{"formula": "Ba2Sc4HfZrO12", "sg": "Pm, No. 6", "case": "at 16 GPa", "xc": "HSE06", "computed smallest valence-to-conduction band gap at the same k-point [eV]": 5.442}
{"formula": "Fe", "sg": "Fm-3m, No. 225", "xc": "RPBE", "remark": "doubtful", "density of states N(E) averaged over approximately EF ± 0.2 eV [states/eV per atom]": 1.794, "average band velocity magnitude at EF [10⁵ m/s]": 3.469, "isotropic shear modulus μ (Hill approximation) [GPa]": 163.6, "E_VRH [GPa]": 407.4, "elastic stiffness coefficient c11 [GPa]": 397.9, "elastic stiffness coefficient c12 [GPa]": 200.9, "experiment": "Fe (Im-3m): shear modulus = 82 GPa (polycrystal, electrolytic); Fe (α, Im-3m): Young's modulus = 210 GPa (293 K)"}
{"formula": "PbHF", "sg": "F-43m", "xc": "PET-OMat-S (machine-learned potential)", "average volume per atom [Å³ per atom]": 17.2}
{"formula": "PbGeSi2N4O2", "sg": "P1, No. 1", "xc": "MACE-MPA-0 (machine-learned potential)", "bulk modulus B [GPa]": 80}
{"formula": "V2TaNbS8", "sg": "C2/m, No. 12", "xc": "PBEsol", "computed VBM–CBM gap [eV]": 0.00}
{"formula": "MgSiO3", "sg": "Cm, No. 8", "case": "at 2.5 GPa", "xc": "r2SCAN", "average volume per atom [Å³ per atom]": 9.6, "experiment": "MgSiO3 (Pbca) at ambient pressure: volume = 10.39 Å³/atom (diffraction)"}
{"formula": "Hf2N2O", "sg": "Imm2, No. 44", "xc": "PBE", "average volume per atom [Å³ per atom]": 20.5}
{"formula": "Ga4TeSeS2", "sg": "Fmm2, No. 42", "case": "-0.5% strain applied along the [001] axis", "xc": "PBEsol", "energy relative to the unstrained structure [meV/atom]": 0.088, "uniaxial normal stress (compression negative) [GPa]": -0.152}
{"formula": "Zn6S2Se3Te", "sg": "P3m1", "xc": "PBE", "remark": "doubtful: the gap is so narrow that the bands may be inverted", "CBM effective mass [mₑ]": 0.10}
{"formula": "ScInSe3", "sg": "I-4m2, No. 119", "xc": "PBEsol", "average volume per atom [Å³ per atom]": 25.8}
{"formula": "Ge2Se3S", "case": "2D slab", "xc": "PET-OMat-S (machine-learned potential)", "ΔEf [eV per atom]": -0.14}
{"formula": "Cr3NiB6", "sg": "Amm2, No. 38", "xc": "PBE", "ΔEf [eV per atom]": -0.37}
{"formula": "Ga2Al2B3As7", "sg": "I-4m2, No. 119", "case": "at 10 GPa", "xc": "PBE+D3", "computed smallest valence-to-conduction band gap at the same k-point [eV]": 0.516}
{"formula": "CaF2", "sg": "Fm-3m, No. 225", "case": "+0.5% strain applied along the [001] axis", "xc": "PBE", "computed smallest valence-to-conduction band gap at the same k-point [eV]": 7.324, "experiment": "unstrained CaF2 (fluorite, Fm-3m): smallest direct gap = 11.7 eV (single crystal, Γ15-Γ1 interband transition, above exciton peak, reflection spectra)"}
{"formula": "Ti3Co3Si2Ge", "sg": "P-6, No. 174", "case": "+1% biaxial strain parallel to (0001)", "xc": "PBE", "average volume per atom [Å³ per atom]": 13.3}
{"formula": "InAlO3", "sg": "Cm, No. 8", "case": "ε_biax = +1.6% in the (010) plane, all other strains zero", "xc": "PET-OMAD-S (machine-learned potential)", "energy relative to the unstrained structure [meV/atom]": 6.139, "mean in-plane normal stress in the tension-positive convention [GPa]": 5.309}
{"formula": "Ag2InSn", "sg": "P-6m2, No. 187", "case": "-0.75% strain applied along the [0001] axis", "xc": "PET-MAD-S 1.6 (machine-learned potential)", "average volume per atom [Å³ per atom]": 21.3}
{"formula": "Sn2GeSi", "sg": "R3m", "case": "-1% uniaxial strain along [0001]", "xc": "PBEsol", "average volume per atom [Å³ per atom]": 28.9}
{"formula": "MoS2", "case": "2D slab", "xc": "LDA", "electron affinity χ [eV]": 4.31}
{"formula": "TiCrO3", "sg": "R32, No. 155", "case": "ε_biax = +3% in the (0001) plane, all other strains zero", "xc": "SevenNet-l3i5 (machine-learned potential)", "energy relative to the unstrained structure [meV/atom]": 23.04, "mean in-plane normal stress in the tension-positive convention [GPa]": 10.47}
{"formula": "Cu2AlGaO4", "sg": "P-3m1, No. 164", "xc": "GW (G₀W₀@PBE)", "computed smallest valence-to-conduction band gap at the same k-point [eV]": 3.045}
{"formula": "RhNi2", "sg": "P-3m1, No. 164", "xc": "PBE", "average volume per atom [Å³ per atom]": 12.2}
{"formula": "In3AlO6", "sg": "R3, No. 146", "case": "-0.8% biaxial strain parallel to (0001)", "xc": "LDA", "length of lattice vector a [Å]": 5.251, "c [Å]": 14.04, "ρ_calc [g/cm3]": 6.946, "avg. NN distance rNN [Å]": 1.972, "minimum distance from In to its nearest neighbors [Å]": 2.082, "maximum distance from In to its first-shell neighbors [Å]": 2.252}
{"formula": "LaNiO3", "sg": "Pm-3m", "case": "at 2 GPa", "xc": "SCAN", "density of states N(E) averaged over approximately EF ± 0.2 eV [states/eV per atom]": 0.236}